Calculated properties

Ga2In2As3Sb strained by +2.5% and capped with Ga2AsSb, cation layer first by PBEsol => barrier layer strain (absolute value) 4.21 %
AgBiSbTe4 (R3m) by r2SCAN+D4 => crystal density 7.33 g cm⁻³, DOS(E_F) 0.49 per eV per atom
BaCaSi (Pnma) by r²SCAN => crystal density 3.44 g cm⁻³, E_compound − E_competing phases -39 meV per atom, cohesive energy E_c 3.46 eV atom⁻¹
LaPt2Si2(201) surface (P4/nmm) by r²SCAN => WF 3.68 eV
ZnBeS2 (Pmc21) by r²SCAN => average volume per atom 16.9 Å3/atom
Al36Ga12N48 doped with carbon and strained to +2% by HSE (32% exact exchange) => energy above the strain-free binary end members 15 meV per cation
wurtzite-derived BeSiN2 by DD-r2SCANH => calculated bandgap 7.54 eV
Si: the Si(001) surface with 2 F and 1 O added, structure d024e3 by our DFT code (PBEsol) => E − E_start -1.36 eV
SiO2: α-quartz with 1 N and 3 O added, in charge state −1, structure 2f1f37 by r²SCAN => E − E_start -2.13 eV
PaIr3B2 (P6/mmm), interstitial H atom (H(i)) by LDA => binding energy for single-H insertion -0.41 eV, relaxation volume of one H interstitial 2.7 Å3, net cell magnetic moment change ΔM for one added H atom 0.00 μB
Cu2ZnHfTe4 (P-42m) by r2SCAN+D4 => average volume per atom 28.2 Å3/atom
NiPtO4 (P2/m) by r2SCAN+rVV10 => total magnetic moment per atom 0.00 Bohr magnetons per atom
Rb2CdF4 (I4/mmm) by HSE06 => calculated smallest direct band-gap energy E_g,dir 6.91 eV
Sr2CeO4 (Pbam) by HSE06 => calculated bandgap 4.18 eV
AcRhN (P4/mmm) by r²SCAN => total magnetic moment per atom 0.00 Bohr magnetons per atom
BiCl3 (R-3) by HSE06+D3 => total magnetic moment per atom 0.00 Bohr magnetons per atom
CFBr(CH3)(CN) by Quantum ESPRESSO (B86bPBE-XDM) => lattice energy E_latt 48.6 kJ mol⁻¹, volume occupied by one mole 75.5 cm³/mol
hexagonal perovskite Ba5Nb4O15 by r²SCAN => total magnetic moment per atom 0.00 Bohr magnetons per atom
zinc-blende AlSb(110) surface by HSE06, with the vacuum from r2SCAN+rVV10 => ionisation energy calculated with HSE06 5.21 eV, hybrid-functional (HSE06) electron affinity at the most stable facet 3.45 eV [experiment: ionisation energy 5.22 eV ((110) face), electron affinity 3.65 eV (single crystal, (110) face, photoelectric threshold minus gap)]
BaY2NiO5 (Immm) by r2SCAN+U => total magnetic moment per atom 0.00 Bohr magnetons per atom
zircon-type ScVO4 (I41/amd) by r²SCAN => total magnetic moment per atom 0.00 Bohr magnetons per atom
ZnIn2Te2O10 (P-421m) by HSE06+D3 => average volume per atom 11.6 Å3/atom
BaPbTeO6 (P312) by r2SCAN+rVV10 => total magnetic moment per atom 0.00 Bohr magnetons per atom
LaNi2 (P6/mmm) by r²SCAN => formation enthalpy -0.26 eV atom⁻¹ [experiment: LaNi2 (phase not stated): formation enthalpy -59.9 kJ/mol]
AgTaO3 (R-3c) by r²SCAN => formation enthalpy -2.23 eV atom⁻¹
ZrGa2Al (I4/mmm) by r²SCAN => total magnetic moment per atom 0.00 Bohr magnetons per atom
ScTi2As3Se6(0001) surface (P-31m) by r²SCAN => surface energy 0.06 J/m2
−0.8%-strained GaIn3Sb4 by VASP (HSE06, coarse mesh) => direct electron Auger coefficient Cn (log10) -26.37 cm⁶/s, log₁₀ of the direct h-h-e Auger–Meitner coefficient C_p -26.33 cm⁶/s, height of the lowest X or L conduction-band minimum 0.238 eV
BiTaBr6(0001) surface (P-6m2) by optB86b-vdW (remark: perhaps lowered by a distortion) => surface energy 0.06 J/m2
Ca2NdNbO6 (R3) by r²SCAN => average volume per atom 13.9 Å3/atom
PrNiH3 (Cmcm) by r²SCAN (remark: 4f moments left out) => total magnetic moment per atom 0.00 Bohr magnetons per atom
Li2Ir (P6/mmm), (11-20) surface by PBE => surface energy 1.08 J/m2